1. CaIrO3 (calcium iridate) [Pnma, no. 62]: GGA-PBEsol volume 11.2 A^3/atom [observed: CaIrO3 (Cmcm): volume 11.31 Å³/atom (205 K, diffraction)]
2. Ni3PtO8 [P-3m1, no. 164]: vdW-DF-C09 volume 9.9 A^3/atom
3. Cs2WOBr3Cl2 [Fmm2, no. 42]: r²SCAN volume 32.6 A^3/atom
4. ScAuAg [P4/nmm]: GGA-PBEsol volume 18.0 A^3/atom
5. Ag16SiGe [C2/m, no. 12]: GFN1-xTB (tight binding) volume 18.5 A^3/atom
6. Ni8Cu3 [C2/m, no. 12]: r²SCAN volume 10.7 A^3/atom
7. Ti4Ru [R-3m, no. 166]: r²SCAN volume 15.9 A^3/atom
8. Bi2Te3-type indium sesquitelluride: optB88-vdW volume 32.3 A^3/atom [observed: In2Te3 (F-43m): volume 35.18 Å³/atom (diffraction)]
9. CaMgHg2As2 [P1, no. 1]: MACE-MPA-0 (machine-learned potential) volume 25.1 A^3/atom
10. YCuSe2 [P3m1]: PET-OMat-S (machine-learned potential) volume 23.3 A^3/atom
11. Zr3Rh2PdIn3 [P-62m]: SevenNet-l3i5 (machine-learned potential) volume 19.4 A^3/atom
12. K2NiF4-type K2CoF4 [I4/mmm]: r²SCAN volume 15.2 A^3/atom
13. Zr4C3P [R-3m, no. 166]: r²SCAN volume 14.4 A^3/atom
14. W2CoRh [P1]: MACE-MPA-0 (machine-learned potential) volume 14.0 A^3/atom
15. ZrTiMoPd [F-43m, no. 216]: GGA-PBEsol volume 16.5 A^3/atom
16. Cs2K2ZnBiSb [R3m, no. 160]: HSE volume 49.5 A^3/atom
17. KNaTl2O2 [Cm, no. 8]: SevenNet-l3i5 (machine-learned potential) volume 23.4 A^3/atom
18. Ca2Ru4B2SnSi3 [I4mm]: HSE volume 15.7 A^3/atom
19. Ti2NiPd [Cmmm, no. 65]: EAM (force field) (remark: doubtful: it relaxed to a cell whose proportions differ from the given one's by over 8%) volume 15.4 A^3/atom
20. Sr2GeN2 [Cmce]: GGA-PBEsol volume 18.3 A^3/atom [observed: Sr2GeN2 (P42/mbc): volume 18.74 Å³/atom (diffraction)]
21. Mg2CdZnSe4 [Cm, no. 8]: GGA-PBEsol volume 25.6 A^3/atom
22. AlPt5P [P4/mmm, no. 123]: mBEEF volume 14.4 A^3/atom
23. CuAgAu2Ga4O8 [C2/m]: HSE volume 11.8 A^3/atom
24. Ti4Mn16Al3Ga [P-43m, no. 215]: r²SCAN volume 12.1 A^3/atom